Relaxed structures from a DFT study of interstitial Cr in Bi2Se3 (R-3m)

They can include metastable forms and reference structures, such as a clean host or a free molecule. Learned potentials proposed many of the starting structures, and made any amorphous part.

A periodic cell (Bi20CrSe30, charge +2, net moment 4 μB), relaxed in HSE06:
51
Lattice="-10.3616 3.5894 0 -4.1447 -4.7858 -9.76 -6.217 -5.9823 9.76" pbc="T T T"
Bi -12.454 -2.436 -7.874
Bi -8.343 -2.322 -7.842
Se -6.062 -3.488 -6.373
Se -12.504 0.05 -6.429
Se -14.467 -3.624 -6.288
Se -10.364 -3.556 -6.316
Cr -4.139 -2.393 -4.885
Se -16.624 -4.762 -3.501
Se -12.444 -4.753 -3.476
Se -8.311 -4.785 -3.5
Se -10.312 -1.258 -3.448
Se -14.477 -1.009 -3.431
Se -6.14 -1.247 -3.339
Bi -18.686 -5.983 -1.98
Bi -10.399 -5.976 -1.969
Bi -14.544 -5.924 -1.978
Bi -6.292 -5.94 -2.005
Bi -12.349 -2.395 -1.908
Bi -8.287 -2.448 -1.883
Bi -10.299 1.127 -1.924
Bi -4.147 -2.371 -1.602
Se -12.478 -7.172 -0.095
Se -8.222 -7.122 -0.101
Se -10.373 3.527 -0.074
Se -16.556 -7.184 0.018
Se -14.466 -3.59 0.042
Se -10.395 -3.589 -0.049
Se -8.305 0.003 -0.025
Se -6.276 -3.648 0.092
Se -12.382 -0.008 0.087
Se -4.126 0.062 0.068
Bi -10.353 -8.401 1.594
Bi -12.513 -4.787 1.9
Bi -16.57 -4.734 1.876
Bi -8.205 -4.826 1.997
Bi -10.318 -1.255 1.972
Bi -14.463 -1.201 1.961
Bi -6.175 -1.201 1.972
Bi -1.99 -1.242 1.951
Se -10.379 -6.171 3.421
Se -14.548 -5.92 3.444
Se -6.187 -5.985 3.491
Se -12.418 -2.427 3.467
Se -8.238 -2.417 3.495
Se -4.104 -2.364 3.471
Se -14.496 -3.627 6.306
Se -10.392 -3.557 6.282
Se -6.25 -3.618 6.284
Se -8.437 -7.282 6.366
Bi -8.363 -4.743 7.802
Bi -12.407 -4.745 7.866

A periodic cell (Bi20CrSe30, charge +1, net moment 5 μB), relaxed in HSE06:
51
Lattice="-10.3616 3.5894 0 -4.1447 -4.7858 -9.76 -6.217 -5.9823 9.76" pbc="T T T"
Bi -12.448 -2.425 -7.864
Bi -8.318 -2.348 -7.838
Se -6.136 -3.529 -6.366
Se -12.543 0.071 -6.37
Se -14.481 -3.603 -6.298
Se -10.364 -3.557 -6.318
Cr -4.139 -2.39 -4.886
Se -16.609 -4.773 -3.482
Se -12.439 -4.766 -3.462
Se -8.295 -4.795 -3.469
Se -6.099 -1.267 -3.397
Se -10.354 -1.244 -3.447
Se -14.478 -1.122 -3.41
Bi -18.671 -5.987 -1.96
Bi -10.381 -5.969 -1.956
Bi -6.236 -5.97 -1.959
Bi -14.538 -5.949 -1.965
Bi -12.396 -2.393 -1.911
Bi -8.281 -2.434 -1.908
Bi -10.325 1.15 -1.928
Bi -4.132 -2.389 -1.655
Se -12.479 -7.159 -0.068
Se -8.254 -7.158 -0.057
Se -10.371 3.554 -0.051
Se -16.575 -7.195 -0.011
Se -14.538 -3.597 0.023
Se -10.323 -3.582 -0.03
Se -6.245 -3.612 0.048
Se -8.285 0.014 0.005
Se -4.128 0.034 0.044
Se -12.381 -0.022 0.059
Bi -10.367 -8.381 1.646
Bi -12.466 -4.787 1.902
Bi -8.262 -4.799 1.949
Bi -16.579 -4.747 1.9
Bi -14.48 -1.209 1.948
Bi -2.025 -1.223 1.945
Bi -10.325 -1.23 1.958
Bi -6.189 -1.195 1.953
Se -10.381 -6.057 3.401
Se -14.506 -5.935 3.441
Se -6.203 -5.975 3.46
Se -12.423 -2.415 3.455
Se -8.252 -2.407 3.474
Se -4.116 -2.381 3.458
Se -14.497 -3.624 6.31
Se -10.379 -3.577 6.292
Se -6.238 -3.603 6.297
Se -8.362 -7.241 6.36
Bi -8.33 -4.762 7.809
Bi -12.413 -4.755 7.856

A periodic cell (Bi20CrSe30, charge +4, net moment 2 μB), relaxed in HSE06:
51
Lattice="-10.3616 3.5894 0 -4.1447 -4.7858 -9.76 -6.217 -5.9823 9.76" pbc="T T T"
Bi -12.414 -2.581 -7.926
Bi -8.316 -2.425 -7.861
Se -6.192 -3.546 -6.374
Se -14.467 -3.583 -6.32
Se -10.353 -3.608 -6.318
Se -12.452 0.193 -6.29
Se -8.269 -4.785 -3.553
Se -16.62 -4.791 -3.543
Se -12.441 -4.769 -3.525
Se -14.528 -1.212 -3.486
Se -10.329 -1.193 -3.492
Se -6.225 -1.223 -3.47
Bi -14.548 -5.958 -2.056
Bi -18.675 -5.96 -1.967
Bi -10.384 -5.951 -1.992
Bi -6.284 -5.998 -2.043
Bi -8.306 -2.456 -2.021
Bi -12.438 -2.373 -2.038
Bi -10.152 1.123 -1.889
Bi -4.324 -2.471 -1.849
Se -16.576 -7.174 -0.059
Se -8.285 -7.171 -0.077
Se -12.439 -7.14 -0.046
Se -14.418 -3.627 0.05
Se -10.35 -3.556 -0.014
Se -6.224 -3.605 -0.023
Se -4.144 -0.009 -0.03
Se -12.528 -0.056 0.069
Se -8.259 0.051 0.065
Bi -10.435 -8.417 1.706
Bi -16.549 -4.861 1.695
Bi -8.346 -4.702 1.738
Bi -12.594 -4.666 1.848
Bi -2.029 -1.164 1.925
Bi -14.336 -1.047 1.858
Bi -10.337 -1.23 1.986
Bi -6.122 -1.226 1.978
Se -14.545 -5.949 3.353
Se -8.261 -2.418 3.426
Se -6.402 -6.095 3.481
Se -10.17 -6.049 3.507
Se -12.461 -2.372 3.457
Se -4.072 -2.36 3.493
Cr -8.279 -7.187 4.272
Se -10.358 -3.584 6.242
Se -14.513 -3.646 6.305
Se -6.25 -3.557 6.29
Se -8.274 -7.2 6.578
Bi -12.339 -4.796 7.792
Bi -8.31 -4.591 7.898
Se -6.222 -5.972 9.742

A periodic cell (Bi20CrSe30), relaxed in HSE06:
51
Lattice="-10.3616 3.5894 0 -4.1447 -4.7858 -9.76 -6.217 -5.9823 9.76" pbc="T T T"
Bi -8.342 -2.326 -7.883
Bi -12.472 -2.4 -7.846
Se -6.017 -3.462 -6.364
Se -14.449 -3.618 -6.304
Se -10.353 -3.531 -6.343
Se -12.603 0.153 -6.302
Cr -4.15 -2.395 -4.886
Se -16.59 -4.749 -3.467
Se -12.424 -4.741 -3.452
Se -10.319 -1.247 -3.459
Se -14.46 -0.989 -3.457
Se -8.282 -4.762 -3.45
Se -6.047 -1.352 -3.447
Bi -18.676 -5.988 -1.98
Bi -10.402 -5.97 -1.954
Bi -14.544 -5.928 -1.955
Bi -6.253 -5.942 -1.973
Bi -12.364 -2.344 -1.964
Bi -8.271 -2.446 -1.874
Bi -10.312 1.131 -1.891
Bi -4.144 -2.394 -1.627
Se -12.467 -7.189 -0.117
Se -8.184 -7.13 -0.119
Se -10.358 -3.553 -0.081
Se -10.37 3.529 -0.086
Se -16.519 -7.238 -0.025
Se -8.338 0.058 0.022
Se -14.511 -3.622 0.072
Se -6.309 -3.646 0.117
Se -12.398 -0.005 0.117
Se -4.109 0.066 0.07
Bi -10.353 -8.387 1.622
Bi -12.499 -4.828 1.945
Bi -16.59 -4.722 1.864
Bi -10.317 -1.255 1.949
Bi -14.458 -1.2 1.95
Bi -8.252 -4.829 1.97
Bi -6.177 -1.19 1.961
Bi -1.99 -1.221 1.956
Se -10.414 -6.201 3.441
Se -6.225 -6.002 3.447
Se -14.541 -5.923 3.441
Se -12.431 -2.442 3.448
Se -4.118 -2.363 3.439
Se -8.259 -2.432 3.452
Se -14.509 -3.662 6.34
Se -10.406 -3.563 6.303
Se -6.221 -3.612 6.318
Se -8.483 -7.305 6.358
Bi -12.389 -4.783 7.838
Bi -8.359 -4.763 7.795

A periodic cell (Bi20CrSe30, net moment 4 μB), relaxed in HSE06:
51
Lattice="-10.3616 3.5894 0 -4.1447 -4.7858 -9.76 -6.217 -5.9823 9.76" pbc="T T T"
Bi -12.439 -2.427 -7.869
Bi -8.334 -2.342 -7.879
Se -6.173 -3.536 -6.394
Se -12.555 0.069 -6.37
Se -14.471 -3.596 -6.312
Se -10.348 -3.548 -6.332
Cr -4.143 -2.395 -4.884
Se -16.607 -4.765 -3.47
Se -12.443 -4.767 -3.461
Se -8.28 -4.779 -3.456
Se -6.092 -1.269 -3.399
Se -10.36 -1.236 -3.437
Se -14.474 -1.142 -3.396
Bi -18.678 -5.977 -1.96
Bi -14.543 -5.953 -1.958
Bi -10.387 -5.963 -1.951
Bi -6.235 -5.97 -1.941
Bi -12.386 -2.398 -1.905
Bi -8.281 -2.431 -1.894
Bi -10.311 1.146 -1.892
Bi -4.122 -2.396 -1.669
Se -8.258 -7.163 -0.057
Se -12.469 -7.138 -0.071
Se -16.58 -7.187 -0.029
Se -14.547 -3.601 0.023
Se -10.313 -3.581 -0.03
Se -8.278 0.008 0.024
Se -4.127 0.033 0.038
Se -10.371 3.555 -0.046
Se -6.242 -3.607 0.052
Se -12.391 -0.041 0.062
Bi -10.38 -8.375 1.661
Bi -12.474 -4.784 1.899
Bi -8.263 -4.797 1.935
Bi -16.581 -4.749 1.892
Bi -14.471 -1.216 1.943
Bi -10.316 -1.229 1.948
Bi -2.028 -1.225 1.925
Bi -6.181 -1.202 1.951
Se -10.386 -6.04 3.387
Se -14.501 -5.945 3.431
Se -4.117 -2.387 3.447
Se -6.216 -5.988 3.45
Se -12.417 -2.414 3.451
Se -8.253 -2.412 3.462
Se -14.51 -3.634 6.324
Se -10.39 -3.586 6.302
Se -6.233 -3.596 6.304
Se -8.329 -7.23 6.391
Bi -8.326 -4.756 7.827
Bi -12.42 -4.754 7.862

A periodic cell (Bi20CrSe30, charge +6), relaxed in HSE06 with forces of up to 0.17 eV/Å left:
51
Lattice="-10.3616 3.5894 0 -4.1447 -4.7858 -9.76 -6.217 -5.9823 9.76" pbc="T T T"
Bi -12.433 -2.594 -7.909
Bi -8.326 -2.437 -7.853
Se -6.194 -3.542 -6.367
Se -14.473 -3.585 -6.285
Se -10.363 -3.61 -6.308
Se -12.446 0.327 -6.181
Se -16.628 -4.809 -3.577
Se -12.444 -4.765 -3.563
Se -8.263 -4.783 -3.584
Se -14.514 -1.191 -3.526
Se -10.339 -1.182 -3.496
Se -6.218 -1.21 -3.483
Bi -6.304 -6.021 -2.07
Bi -14.56 -5.949 -2.109
Bi -12.47 -2.364 -2.091
Bi -18.694 -5.961 -1.985
Bi -10.379 -5.959 -2.032
Bi -8.307 -2.48 -2.024
Bi -4.34 -2.476 -1.856
Bi -10.117 1.101 -1.88
Se -8.256 -7.161 -0.105
Se -10.382 -10.735 -0.021
Se -12.405 -7.167 -0.047
Se -16.579 -7.141 -0.037
Se -10.306 -3.574 0.009
Se -6.24 -3.62 -0.026
Se -4.164 -0.025 -0.045
Se -14.42 -3.671 0.088
Se -12.561 -0.066 0.097
Se -8.279 0.07 0.074
Bi -10.512 -8.481 1.626
Bi -16.49 -4.893 1.618
Bi -8.347 -4.613 1.661
Bi -12.624 -4.679 1.905
Bi -2.023 -1.177 1.94
Bi -14.328 -1.053 1.897
Bi -10.351 -1.211 2.01
Bi -6.107 -1.223 1.989
Se -14.557 -5.971 3.387
Se -8.273 -2.414 3.421
Se -12.465 -2.38 3.493
Se -4.066 -2.356 3.511
Se -6.515 -6.175 3.596
Se -10.055 -6.145 3.565
Cr -8.285 -7.191 4.318
Se -10.357 -3.59 6.233
Se -14.53 -3.662 6.285
Se -6.264 -3.561 6.254
Se -8.29 -7.203 6.513
Bi -12.337 -4.807 7.795
Bi -8.305 -4.564 7.901

A periodic cell (Bi20CrSe30, charge +6), relaxed in HSE06 with forces of up to 0.12 eV/Å left:
51
Lattice="-10.3616 3.5894 0 -4.1447 -4.7858 -9.76 -6.217 -5.9823 9.76" pbc="T T T"
Bi -12.43 -2.606 -7.936
Bi -8.337 -2.424 -7.844
Se -6.214 -3.531 -6.36
Se -14.47 -3.59 -6.29
Se -10.363 -3.62 -6.312
Se -12.467 0.213 -6.273
Se -16.638 -4.806 -3.566
Se -12.442 -4.761 -3.562
Se -8.276 -4.791 -3.572
Se -14.534 -1.195 -3.531
Se -10.335 -1.201 -3.496
Se -6.23 -1.221 -3.492
Bi -14.553 -5.95 -2.088
Bi -6.297 -5.999 -2.067
Bi -12.468 -2.366 -2.079
Bi -18.693 -5.969 -1.982
Bi -10.39 -5.952 -2.003
Bi -8.307 -2.484 -2.013
Bi -4.336 -2.474 -1.853
Bi -10.134 1.121 -1.892
Se -16.573 -7.172 -0.064
Se -8.295 -7.166 -0.098
Se -12.437 -7.146 -0.047
Se -10.35 -3.571 -0.006
Se -6.24 -3.634 -0.033
Se -4.151 -0.021 -0.012
Se -14.437 -3.626 0.079
Se -12.524 -0.05 0.087
Se -8.245 0.039 0.065
Bi -10.453 -8.433 1.701
Bi -16.543 -4.866 1.69
Bi -8.355 -4.677 1.738
Bi -12.614 -4.667 1.865
Bi -14.335 -1.058 1.874
Bi -10.348 -1.224 1.989
Bi -6.117 -1.238 2
Bi -2.015 -1.167 1.953
Se -14.576 -5.963 3.38
Se -8.279 -2.419 3.446
Se -10.15 -6.073 3.507
Se -6.425 -6.118 3.478
Se -12.452 -2.369 3.477
Se -4.046 -2.352 3.511
Cr -8.274 -7.198 4.294
Se -10.336 -3.578 6.236
Se -14.484 -3.664 6.284
Se -6.261 -3.562 6.272
Se -8.265 -7.211 6.59
Bi -12.328 -4.799 7.788
Bi -8.306 -4.588 7.917
Se -6.219 -5.965 9.735

A periodic cell (Bi20CrSe30, charge +5, net moment 1 μB), relaxed in HSE06:
51
Lattice="-10.3616 3.5894 0 -4.1447 -4.7858 -9.76 -6.217 -5.9823 9.76" pbc="T T T"
Bi -12.426 -2.604 -7.932
Bi -8.326 -2.412 -7.88
Se -6.228 -3.517 -6.36
Se -14.481 -3.595 -6.295
Se -10.351 -3.616 -6.317
Se -12.478 0.202 -6.307
Se -16.642 -4.791 -3.56
Se -12.451 -4.757 -3.562
Se -8.276 -4.773 -3.56
Se -14.533 -1.211 -3.506
Se -10.331 -1.199 -3.501
Se -6.214 -1.215 -3.475
Bi -6.29 -5.981 -2.051
Bi -14.55 -5.944 -2.077
Bi -18.685 -5.955 -1.975
Bi -10.394 -5.944 -2
Bi -8.306 -2.455 -2.008
Bi -12.445 -2.368 -2.05
Bi -10.145 1.118 -1.896
Bi -4.321 -2.481 -1.85
Se -16.588 -7.171 -0.063
Se -8.311 -7.186 -0.095
Se -12.462 -7.132 -0.067
Se -10.338 -3.567 -0.004
Se -6.213 -3.617 -0.024
Se -4.132 -0.005 -0.024
Se -14.418 -3.619 0.056
Se -12.51 -0.034 0.095
Se -8.241 0.051 0.073
Bi -10.443 -8.398 1.699
Bi -16.547 -4.857 1.702
Bi -12.608 -4.67 1.845
Bi -8.341 -4.71 1.753
Bi -2.016 -1.153 1.947
Bi -14.328 -1.052 1.865
Bi -10.335 -1.245 1.985
Bi -6.121 -1.248 1.993
Se -14.556 -5.964 3.368
Se -10.165 -6.051 3.509
Se -6.393 -6.118 3.507
Se -12.447 -2.377 3.464
Se -8.253 -2.421 3.458
Se -4.054 -2.354 3.511
Cr -8.274 -7.193 4.281
Se -10.345 -3.578 6.232
Se -14.488 -3.659 6.294
Se -6.239 -3.548 6.261
Se -8.262 -7.208 6.584
Bi -12.325 -4.802 7.798
Bi -8.295 -4.584 7.906
Se -6.226 -5.976 9.741

A periodic cell (Bi20CrSe30, charge +6, net moment 2 μB), relaxed in HSE06:
51
Lattice="-10.3616 3.5894 0 -4.1447 -4.7858 -9.76 -6.217 -5.9823 9.76" pbc="T T T"
Bi -12.501 -2.459 -7.85
Bi -8.374 -2.307 -7.835
Se -12.654 0.156 -6.357
Se -14.476 -3.659 -6.252
Se -10.395 -3.531 -6.281
Se -6.019 -3.432 -6.35
Cr -4.146 -2.385 -4.878
Se -16.622 -4.744 -3.565
Se -8.319 -4.754 -3.526
Se -12.473 -4.726 -3.518
Se -10.281 -1.269 -3.464
Se -5.996 -1.347 -3.407
Se -14.471 -0.973 -3.446
Bi -18.669 -5.993 -2.024
Bi -10.411 -5.979 -2.019
Bi -14.55 -5.901 -2.008
Bi -6.305 -5.935 -2.05
Bi -8.298 -2.49 -1.872
Bi -12.307 -2.398 -1.945
Bi -10.257 1.106 -1.924
Bi -4.121 -2.383 -1.554
Se -12.512 -7.199 -0.149
Se -8.256 -7.125 -0.146
Se -10.357 -3.579 -0.115
Se -16.537 -7.24 -0.008
Se -8.323 0.064 0.002
Se -6.252 -3.65 0.132
Se -14.513 -3.601 0.097
Se -12.351 0.016 0.137
Se -4.118 0.035 0.086
Bi -10.379 -8.383 1.548
Bi -12.558 -4.778 1.933
Bi -16.57 -4.687 1.861
Bi -8.193 -4.825 2.035
Bi -10.308 -1.275 2
Bi -2.004 -1.257 1.987
Bi -14.452 -1.204 2.003
Bi -6.184 -1.19 2.027
Se -10.395 -6.202 3.426
Se -6.186 -6.011 3.511
Se -14.585 -5.91 3.454
Se -12.391 -2.454 3.502
Se -4.124 -2.343 3.533
Se -8.236 -2.439 3.556
Se -6.222 -3.648 6.221
Se -8.492 -7.343 6.343
Se -14.45 -3.657 6.283
Se -10.378 -3.525 6.253
Bi -8.343 -4.727 7.77
Bi -12.354 -4.723 7.853
Se -16.581 -2.434 9.678

A periodic cell (Bi20CrSe30, charge +3, net moment 3 μB), relaxed in DD-RSH-CAM:
51
Lattice="-10.3616 3.5894 0 -4.1447 -4.7858 -9.76 -6.217 -5.9823 9.76" pbc="T T T"
Bi -12.494 -2.45 -7.851
Bi -8.368 -2.312 -7.849
Se -6.018 -3.454 -6.361
Se -12.606 0.135 -6.352
Se -14.464 -3.646 -6.263
Se -10.375 -3.544 -6.304
Cr -4.138 -2.393 -4.885
Se -16.632 -4.758 -3.527
Se -8.328 -4.775 -3.51
Se -12.444 -4.75 -3.503
Se -10.301 -1.271 -3.458
Se -6.036 -1.334 -3.421
Se -14.467 -0.987 -3.437
Bi -18.692 -5.984 -2
Bi -10.418 -5.995 -1.986
Bi -14.551 -5.914 -1.993
Bi -6.308 -5.947 -2.02
Bi -8.288 -2.484 -1.884
Bi -12.333 -2.398 -1.94
Bi -10.274 1.116 -1.918
Bi -4.134 -2.39 -1.556
Se -12.496 -7.175 -0.121
Se -8.209 -7.118 -0.118
Se -10.363 -3.583 -0.098
Se -10.377 3.522 -0.081
Se -16.542 -7.219 -0.011
Se -8.318 0.038 0.005
Se -6.289 -3.651 0.109
Se -14.496 -3.596 0.089
Se -12.365 -0.005 0.114
Se -4.122 0.067 0.075
Bi -10.368 -8.381 1.549
Bi -12.53 -4.784 1.932
Bi -16.57 -4.696 1.877
Bi -8.188 -4.82 2.012
Bi -10.31 -1.266 1.987
Bi -1.983 -1.254 1.96
Bi -14.444 -1.185 1.977
Bi -6.168 -1.199 1.992
Se -10.389 -6.192 3.427
Se -6.171 -5.994 3.503
Se -14.559 -5.908 3.454
Se -12.418 -2.431 3.494
Se -8.229 -2.422 3.521
Se -4.1 -2.35 3.503
Se -6.254 -3.634 6.25
Se -14.485 -3.637 6.294
Se -10.396 -3.534 6.256
Se -8.482 -7.313 6.359
Bi -12.367 -4.732 7.842
Bi -8.37 -4.729 7.794

A periodic cell (Bi20CrSe30, charge +2, net moment 4 μB), relaxed in DD-RSH-CAM:
51
Lattice="-10.3616 3.5894 0 -4.1447 -4.7858 -9.76 -6.217 -5.9823 9.76" pbc="T T T"
Bi -12.455 -2.444 -7.876
Bi -8.347 -2.321 -7.843
Se -6.075 -3.496 -6.386
Se -12.492 0.044 -6.44
Se -14.468 -3.623 -6.276
Se -10.364 -3.555 -6.301
Cr -4.139 -2.393 -4.885
Se -16.624 -4.764 -3.517
Se -12.444 -4.756 -3.491
Se -8.312 -4.788 -3.512
Se -10.313 -1.258 -3.459
Se -14.478 -1.025 -3.418
Se -6.151 -1.241 -3.328
Bi -18.687 -5.981 -1.985
Bi -10.399 -5.978 -1.973
Bi -14.543 -5.922 -1.983
Bi -6.292 -5.944 -2.004
Bi -8.295 -2.455 -1.881
Bi -12.349 -2.399 -1.909
Bi -10.296 1.126 -1.924
Bi -4.145 -2.373 -1.591
Se -12.481 -7.166 -0.095
Se -8.224 -7.124 -0.1
Se -10.372 3.525 -0.074
Se -16.56 -7.177 0.017
Se -14.468 -3.585 0.039
Se -10.392 -3.593 -0.046
Se -8.301 -0.004 -0.024
Se -6.274 -3.646 0.091
Se -12.379 -0.015 0.087
Se -4.127 0.064 0.068
Bi -10.356 -8.398 1.583
Bi -12.513 -4.783 1.9
Bi -16.562 -4.727 1.874
Bi -1.994 -1.248 1.95
Bi -8.205 -4.822 1.996
Bi -10.318 -1.257 1.977
Bi -14.463 -1.199 1.965
Bi -6.174 -1.203 1.977
Se -10.378 -6.154 3.409
Se -6.187 -5.983 3.503
Se -14.547 -5.92 3.455
Se -12.419 -2.424 3.482
Se -8.237 -2.416 3.511
Se -4.104 -2.363 3.49
Se -14.496 -3.627 6.291
Se -10.391 -3.557 6.269
Se -6.251 -3.619 6.264
Se -8.425 -7.274 6.379
Bi -8.359 -4.737 7.803
Bi -12.407 -4.736 7.868

A periodic cell (Bi20CrSe30, charge +1, net moment 5 μB), relaxed in DD-RSH-CAM:
51
Lattice="-10.3616 3.5894 0 -4.1447 -4.7858 -9.76 -6.217 -5.9823 9.76" pbc="T T T"
Bi -12.469 -2.445 -7.865
Bi -8.344 -2.33 -7.851
Se -6.145 -3.528 -6.415
Se -12.585 0.111 -6.352
Se -14.473 -3.614 -6.286
Se -10.375 -3.542 -6.309
Cr -4.139 -2.391 -4.885
Se -16.611 -4.763 -3.499
Se -12.443 -4.762 -3.483
Se -8.303 -4.78 -3.477
Se -10.341 -1.252 -3.457
Se -6.058 -1.308 -3.416
Se -14.47 -1.112 -3.381
Bi -18.672 -5.99 -1.974
Bi -10.396 -5.981 -1.969
Bi -6.253 -5.966 -1.962
Bi -14.546 -5.932 -1.978
Bi -8.291 -2.456 -1.894
Bi -12.373 -2.402 -1.909
Bi -10.298 1.132 -1.916
Bi -4.117 -2.392 -1.578
Se -8.243 -7.151 -0.075
Se -12.493 -7.148 -0.077
Se -10.374 3.539 -0.06
Se -16.575 -7.2 -0.03
Se -14.538 -3.595 0.041
Se -10.322 -3.585 -0.049
Se -8.286 0.02 0.024
Se -6.255 -3.618 0.066
Se -12.367 -0.032 0.071
Se -4.125 0.049 0.053
Bi -10.382 -8.377 1.569
Bi -12.488 -4.778 1.901
Bi -16.57 -4.723 1.887
Bi -2.023 -1.241 1.939
Bi -8.245 -4.804 1.954
Bi -14.465 -1.199 1.961
Bi -10.315 -1.248 1.971
Bi -6.189 -1.19 1.967
Se -10.39 -6.067 3.373
Se -14.52 -5.927 3.449
Se -6.196 -5.989 3.469
Se -12.418 -2.419 3.475
Se -8.249 -2.418 3.491
Se -4.118 -2.375 3.475
Se -14.485 -3.638 6.303
Se -10.388 -3.566 6.279
Se -6.236 -3.609 6.278
Se -8.353 -7.241 6.408
Bi -8.332 -4.743 7.814
Bi -12.391 -4.736 7.857

A periodic cell (Bi20CrSe30, charge +4, net moment 2 μB), relaxed in DD-RSH-CAM with forces of up to 0.12 eV/Å left:
51
Lattice="-10.3616 3.5894 0 -4.1447 -4.7858 -9.76 -6.217 -5.9823 9.76" pbc="T T T"
Bi -12.428 -2.567 -7.94
Bi -8.319 -2.404 -7.857
Se -12.495 -0.012 -6.371
Se -14.462 -3.597 -6.297
Se -10.361 -3.605 -6.313
Se -6.22 -3.535 -6.341
Se -16.615 -4.784 -3.561
Se -12.447 -4.755 -3.561
Se -8.287 -4.788 -3.575
Se -14.538 -1.196 -3.521
Se -10.351 -1.191 -3.517
Se -6.226 -1.22 -3.487
Bi -6.282 -5.969 -2.053
Bi -14.545 -5.945 -2.055
Bi -18.674 -5.962 -1.974
Bi -10.386 -5.938 -2
Bi -12.442 -2.362 -2.035
Bi -8.314 -2.437 -2.014
Bi -10.16 1.127 -1.882
Bi -4.312 -2.465 -1.85
Se -16.579 -7.172 -0.065
Se -8.311 -7.184 -0.092
Se -12.457 -7.104 -0.035
Se -14.445 -3.614 0.045
Se -10.376 -3.574 -0.03
Se -6.217 -3.611 -0.033
Se -8.234 -0.008 0.03
Se -4.122 0.008 -0.009
Se -12.5 -0.032 0.073
Bi -10.434 -8.39 1.747
Bi -16.565 -4.83 1.747
Bi -12.585 -4.66 1.842
Bi -8.334 -4.724 1.787
Bi -2.022 -1.167 1.94
Bi -14.354 -1.063 1.86
Bi -10.325 -1.245 1.973
Bi -6.137 -1.246 1.98
Se -14.553 -5.943 3.384
Se -10.194 -6.031 3.486
Se -6.344 -6.021 3.463
Se -12.446 -2.359 3.47
Se -8.253 -2.417 3.466
Se -4.062 -2.361 3.51
Cr -8.251 -7.277 4.269
Se -10.338 -3.584 6.243
Se -14.498 -3.654 6.28
Se -6.237 -3.564 6.259
Se -8.263 -7.154 6.643
Bi -12.354 -4.799 7.798
Bi -8.29 -4.584 7.919
Se -16.564 -2.385 9.739

A periodic cell (Bi20CrSe30), relaxed in DD-RSH-CAM with forces of up to 0.12 eV/Å left:
51
Lattice="-10.3616 3.5894 0 -4.1447 -4.7858 -9.76 -6.217 -5.9823 9.76" pbc="T T T"
Bi -12.464 -2.426 -7.858
Bi -8.337 -2.325 -7.885
Se -6.083 -3.496 -6.405
Se -14.449 -3.615 -6.296
Se -10.349 -3.53 -6.335
Se -12.596 0.132 -6.342
Cr -4.151 -2.404 -4.884
Se -8.278 -4.766 -3.463
Se -16.6 -4.75 -3.48
Se -12.428 -4.748 -3.474
Se -10.333 -1.245 -3.458
Se -6.07 -1.313 -3.431
Se -14.451 -1.055 -3.407
Bi -18.679 -5.985 -1.981
Bi -10.398 -5.974 -1.968
Bi -14.548 -5.928 -1.974
Bi -6.245 -5.948 -1.971
Bi -8.285 -2.451 -1.876
Bi -12.358 -2.378 -1.936
Bi -10.31 1.128 -1.885
Bi -4.126 -2.395 -1.608
Se -12.475 -7.155 -0.11
Se -8.212 -7.142 -0.108
Se -10.337 -3.573 -0.064
Se -10.377 3.531 -0.072
Se -16.541 -7.216 -0.042
Se -8.314 0.036 0.04
Se -14.529 -3.603 0.053
Se -6.289 -3.628 0.095
Se -12.398 -0.02 0.104
Se -4.121 0.056 0.064
Bi -10.367 -8.377 1.595
Bi -12.494 -4.812 1.931
Bi -16.567 -4.717 1.862
Bi -8.251 -4.815 1.96
Bi -10.314 -1.256 1.965
Bi -14.461 -1.202 1.963
Bi -6.178 -1.196 1.974
Bi -2 -1.23 1.954
Se -10.394 -6.122 3.397
Se -14.529 -5.932 3.443
Se -6.226 -6.004 3.457
Se -12.43 -2.431 3.462
Se -8.263 -2.428 3.472
Se -4.118 -2.37 3.463
Se -14.515 -3.659 6.331
Se -10.404 -3.568 6.296
Se -6.229 -3.616 6.298
Se -8.418 -7.279 6.4
Bi -8.346 -4.761 7.807
Bi -12.396 -4.756 7.856

A periodic cell (Bi20CrSe30, net moment 4 μB), relaxed in DD-RSH-CAM:
51
Lattice="-10.3616 3.5894 0 -4.1447 -4.7858 -9.76 -6.217 -5.9823 9.76" pbc="T T T"
Bi -12.47 -2.438 -7.869
Bi -8.345 -2.323 -7.889
Se -6.153 -3.526 -6.447
Se -12.596 0.121 -6.364
Se -14.464 -3.608 -6.306
Se -10.359 -3.524 -6.342
Cr -4.145 -2.4 -4.884
Se -12.434 -4.755 -3.472
Se -8.283 -4.767 -3.46
Se -16.611 -4.75 -3.481
Se -10.336 -1.252 -3.435
Se -6.05 -1.318 -3.401
Se -14.458 -1.102 -3.368
Bi -18.684 -5.985 -1.983
Bi -10.398 -5.976 -1.97
Bi -6.25 -5.956 -1.954
Bi -14.554 -5.929 -1.979
Bi -8.281 -2.46 -1.873
Bi -12.358 -2.401 -1.908
Bi -10.297 1.13 -1.882
Bi -4.106 -2.397 -1.574
Se -16.571 -7.2 -0.054
Se -8.237 -7.153 -0.09
Se -12.483 -7.128 -0.099
Se -10.319 -3.583 -0.052
Se -10.376 3.537 -0.068
Se -14.545 -3.596 0.046
Se -8.289 0.02 0.046
Se -6.263 -3.617 0.082
Se -12.378 -0.05 0.091
Se -4.122 0.052 0.061
Bi -10.391 -8.376 1.57
Bi -12.497 -4.78 1.901
Bi -8.248 -4.812 1.947
Bi -16.574 -4.721 1.863
Bi -2.017 -1.234 1.927
Bi -10.305 -1.254 1.972
Bi -14.461 -1.201 1.963
Bi -6.177 -1.198 1.973
Se -10.404 -6.078 3.363
Se -14.525 -5.926 3.427
Se -6.217 -6.003 3.45
Se -12.427 -2.424 3.465
Se -8.251 -2.429 3.474
Se -4.111 -2.373 3.46
Se -14.5 -3.657 6.33
Se -10.395 -3.574 6.301
Se -6.242 -3.608 6.293
Se -8.348 -7.241 6.44
Bi -8.334 -4.749 7.827
Bi -12.391 -4.742 7.862
